First-principles data

* InAlFe3Si3 in P-1, +1% equibiaxial strain in (001): DFT (PBEsol) average volume per atom 12.9 Å^3/atom
* Al4Rh3Pt in Im-3m: OFR2 average volume per atom 13.4 Å^3/atom
* Ba4SrCdN2Bi2 in Cmmm: hybrid DFT (HSE06) average volume per atom 30.8 Å^3/atom
* Li2BaSi in P6_3/mmc: DFT (r2SCAN) average volume per atom 24.3 Å^3/atom; vs measured: Li2BaSi (Pmmn): volume 25.00 Å³/atom (diffraction)
* Zn5AgIr2 in I4/mmm, uniaxial strain ∥ [100]: +1%: DFT (PBEsol) average volume per atom 13.8 Å^3/atom
* Ni4GeS4Se in R3m: PET-OMat-S (machine-learned potential) average volume per atom 14.7 Å^3/atom
* SrPdP2O6 in R3: DFT (PBEsol) average volume per atom 16.1 Å^3/atom
* C2H9N4O4Bi in Cc: r2SCAN+D3(BJ) average volume per atom 9.4 Å^3/atom
* Cu3Ni4Co in P2/m, +2% equibiaxial strain in (001): PET-OMat-S (machine-learned potential) average volume per atom 11.4 Å^3/atom
* AlIn5P2As4 in P4mm: DFT (r2SCAN) average volume per atom 21.6 Å^3/atom
* Fe13Ge3 in Pm-3m: DFT (r2SCAN) average volume per atom 12.0 Å^3/atom
* thortveitite (Sc2Si2O7) in C2/m, at a pressure of 7.5 GPa: hybrid DFT (HSE06) average volume per atom 11.1 Å^3/atom; vs measured: Sc2Si2O7 (C2/m) at ambient pressure: volume 11.47 Å³/atom (diffraction)
* GaCuPdPt in P4mm: r2SCAN+SOC average volume per atom 13.8 Å^3/atom
* PdCs2S2 in Immm: SevenNet-l3i5+D3(BJ) (machine-learned potential) average volume per atom 28.8 Å^3/atom
* GaRh2YGe in P4/nmm: DFT (r2SCAN) average volume per atom 17.5 Å^3/atom
* Ga2In3BSb6 in P3m1, -2% equibiaxial strain in (11-20): DFT (PBEsol) average volume per atom 28.9 Å^3/atom
* InAlPt in P4/nmm, uniaxial strain ∥ [100]: +1.5%: r2SCAN-L average volume per atom 19.8 Å^3/atom
* Ir4Ni3 in I4/mmm: MACE-MPA-0 (machine-learned potential) average volume per atom 13.2 Å^3/atom
* Sn2CoNiSr in P4/nmm, -0.5% equibiaxial strain in (001): DFT (r2SCAN) average volume per atom 20.6 Å^3/atom
* InNi2PdSb in P3m1: r2SCAN+rVV10 average volume per atom 16.1 Å^3/atom
* NbW2Ge2Si4 in Fmm2, -0.75% uniaxial strain along [010]: PET-OMat-S (machine-learned potential) average volume per atom 14.5 Å^3/atom
* SiS in Cmc2_1, uniaxial strain ∥ [100]: +1.5%: r2SCAN+D3(BJ) average volume per atom 22.2 Å^3/atom
* ordered AgSn0.5Ge0.5SiP3 in P1, P1 chemical order, 43% hetero-pairs: DFT (r2SCAN) average volume per atom 21.0 Å^3/atom
* Fe2La3O7 in I4/mmm: r2SCAN+rVV10 average volume per atom 12.9 Å^3/atom